Task: estimate the DFT-r2SCAN result for EuIrGe3 (I4mm, no. 107).
Answer: lattice constant a 4.431 Å and lattice constant c 10.037 Å
Experimentally, it has a = 4.43, c = 10.041 Å (tetragonal BaNiSn3-type, powder XRD).

Task: estimate the vdW-DF3-opt2 result for Cs2Ag2TiS4 (P4_2/mcm, no. 132).
Answer: volume 27 Å³/atom
Experiment gives Cs2Ag2TiS4 (P42/mcm) a volume of 27.35 Å³/atom (153 K, diffraction).

Task: estimate the PET-OMat (a learned potential that was trained on PBE), at its own relaxed structure and not DFT's result for monoclinic ThC2.
Answer: volume 16 Å³/atom
When it is measured, the volume is 14.69 Å³/atom (diffraction).

Task: estimate the QSGW with the vertex result for Zn2MoO4(SeO3) (P2_1, no. 4) (single point on the r2SCAN geometry).
Answer: calculated least direct gap 7.03 eV

Task: estimate the PBE+D3 result for alpha-MnS (Fm-3m, no. 225) (remark: D3 may have made this false).
Answer: volume 16 Å³/atom
In the lab, MnS (Fm-3m) shows a volume of 17.82 Å³/atom (diffraction).

Task: estimate the r2SCAN+D3 result for Na2ZnGe2Se6 (I4/mcm, no. 140).
Answer: volume 25 Å³/atom
When it is measured, the volume is 25.62 Å³/atom (293 K, diffraction).

Q: What does B3LYP give for rhombohedral BiFeO3 (R3c) (remark: from a calculation that gave no moduli)?
A: The elastic constant C11 is 190 GPa, the elastic constant C12 is 88.7 GPa, the elastic constant C13 is 17.2 GPa, the elastic constant C33 is 121 GPa, the elastic constant C44 is 13.7 GPa and the elastic constant C66 is 50.7 GPa.
Experimentally, it has a C11 of 215 GPa (by acoustic pump-probe spectroscopy, on a single crystal) and a C44 of 40 GPa (by acoustic pump-probe spectroscopy, on a single crystal).

Task: estimate the r2SCANh result for Ti3AlC2 MAX phase.
Answer: Debye temperature 823 K
In experiments on Ti3AlC2 (P63/mmc), the Debye temperature is 758 K (312 MAX phase, from elastic constants).

Task: estimate the BLYP result for La3CuO2S3 (Pnma, no. 62).
Answer: formation energy -2.5 eV/atom

Task: estimate the r2SCAN, corrected for spin-orbit coupling result for CsCl-type HfRu.
Answer: formation energy -0.9 eV/atom
In the lab, it shows a formation enthalpy of -183.6 kJ/mol (calorimetry).

Task: estimate the HSEsol, Reuss's bound, as under hydrostatic pressure result for gray As (remark: it relaxed far from the starting structure).
Answer: bulk modulus 5 GPa
In experiments on As (R-3m), the bulk modulus is 59 GPa.

Task: estimate the DFT-PBEsol result for inverse spinel CuFe2O4 (Imma, no. 74).
Answer: volume 10 Å³/atom

Task: estimate the DFT-r2SCAN result for cubic Sb2O3.
Answer: volume 18 Å³/atom
Experimentally, it has a volume of 17.10 Å³/atom (diffraction).

Q: What does SCAN give for Pd2In3 (P-3m1)?
A: The formation energy is -0.6 eV/atom.
In experiments on it, the formation enthalpy is -285 kJ/mol, or -0.5908 eV/atom (300 K, high-temperature direct drop calorimetry).

Q: What does DFT-HSE06 give for double perovskite Ba2CoWO6?
A: The volume is 13 Å³/atom.
Measurements on it find a volume of 13.30 Å³/atom (diffraction).

Task: estimate the vdW-DF-cx result for ErPdBi (F-43m).
Answer: bulk modulus 92 GPa

Q: What does r2SCAN+D4 give for CeMoO4Cl (Pc)?
A: The net magnetic moment is 0.0 μB/atom.

Task: estimate the r2SCAN+D3 result for orthorhombic CsPbBr3.
Answer: static dielectric constant 18
In the lab, it shows a static permittivity of 20.5 (MHz dielectric measurement).

Task: estimate the DFT (LDA) result for Be2SiO4 (R-3).
Answer: elastic constant C33 403 GPa, elastic constant C44 85.9 GPa and elastic constant C66 92.9 GPa
Experiment gives it a C33 of 391 GPa and a C44 of 91.4 GPa.

Q: What does B3LYP, Reuss's bound, as under hydrostatic pressure give for magnesite (MgCO3) (R-3c)?
A: The bulk modulus is 106 GPa.
Experimentally, it has a bulk modulus of 103 GPa (magnesite).

Q: What does r2SCAN0 give for YbB6 (Pm-3m, no. 221)?
A: The calculated band gap is 0.5 eV.
Experiment gives YbB6 (Pm-3m) a band gap of 0.32 eV (cubic hexaboride (CsCl-type arrangement), single crystal, 30 K, ARPES with K-dosing and non-parabolic dispersion fits).

Q: What does DFT (LDA) give for orthorhombic LaGaO3?
A: The static dielectric constant is 26.
In experiments on it, the static permittivity is 27 (by microwave measurement, on a polycrystal).

Q: What does DFT-r2SCAN give for CrC6O6 (Pnma, no. 62)?
A: The calculated least direct gap is 3.87 eV.

Task: estimate the revTPSS result for sillenite Bi12TiO20.
Answer: formation energy -1.4 eV/atom

Task: estimate the revPBE+D3 result for monoclinic NiP2 (remark: D3 may have made this false).
Answer: volume 14 Å³/atom
Measurements on it find a volume of 14.50 Å³/atom (diffraction).

Task: estimate the revPBE+D3 result for Heusler Co2FeGa.
Answer: spin moment of Co 1.22 μB and spin moment of Fe 2.76 μB

Q: What does HSEsol give for MnWO4 (P2/c)?
A: The lattice constant a is 4.778 Å, the lattice constant b is 5.717 Å, the lattice constant c is 4.945 Å and the cell angle β is 91.09 degrees.
Experimentally, MnWO4 (P2/c) has a = 4.83, b = 5.76, c = 4.998 Å (300 K, neutron powder diffraction, on the paper's own axes).

Task: estimate the DFT-HSE06 result for enargite-type Cu3PS4.
Answer: formation energy -0.4 eV/atom

Q: What does r2SCANh give for BN (F-43m)?
A: The highest phonon at Γ with LO-TO splitting is 1323 cm⁻¹ and the LO phonon at Γ is 1323 cm⁻¹.
In the lab, it shows a zone-centre LO phonon of 1305 cm⁻¹ (cubic, polycrystal, Raman scattering).

Task: estimate the rev-vdW-DF2 result for orthorhombic Ca2Ge.
Answer: formation energy -0.7 eV/atom

Task: estimate the DFT-r2SCAN result for Ni3S2 (R32).
Answer: lattice constant a 5.690 Å
As measured, Ni3S2 (R32) has a = 5.746, c = 7.134 Å (heazelwoodite, rhombohedral).

Q: What does B3LYP give for paratellurite (TeO2) (remark: of the electrons alone, at long wavelengths)?
A: The refractive index is 2.10 and the birefringence is 0.115.
Experiment gives it a refractive index of 2.26 (at 633 nm) and a size of the birefringence of 0.16 (paratellurite, single crystal, at 589 nm).